How well do first-principles methods describe CuCrSe2 (R3m)?

Volume: calculated: HSE12 19.31 Å³/atom; HSE12s 19.46 Å³/atom; HSE06 19.3 Å³/atom; r2SCAN+rVV10 18.83 Å³/atom; PET-OMat-S (machine-learned potential) 19.31 Å³/atom; PBE 19.36 Å³/atom; LDA 17.74 Å³/atom; SevenNet-l3i5 (machine-learned potential) 19.45 Å³/atom; MACE-MPA-0 (machine-learned potential) 19.67 Å³/atom; PBEsol 18.35 Å³/atom; r2SCAN 19.09 Å³/atom | measured: 18.89 Å³/atom (diffraction)
Lattice constant c: calculated: r2SCAN 19.07 Å; LDA 18.56 Å; PBEsol 18.8 Å | measured: 19.37 Å (diffraction)
Néel temperature: calculated: r2SCAN 70 K | measured: 55 K (for Cr, of the Cr moments)
Debye temperature: calculated: r2SCAN 310 K | measured: 198 K (polycrystal, from elastic constants, from pulse-echo speeds of sound at room temperature)
Lattice constant a: calculated: r2SCAN 3.725 Å; PBEsol 3.682 Å; LDA 3.638 Å | measured: 3.669 Å; 3.677 Å (X-ray powder diffraction); 3.676 Å (rhombohedral)